Crystal	Symmetry	System	Functional	Atomic volume [Å3/atom]	measured
intermetallic Fe₂Pd₃Zn	P4/mmm, tetragonal	-	SevenNet-l3i5 (machine-learned potential)	14.1	-
rock-salt CdS	Fm-3m, cubic	+1.5% uniaxial strain along [001]	r²SCAN	20.4	unstrained CdS (F-43m): volume 24.81 Å³/atom (diffraction)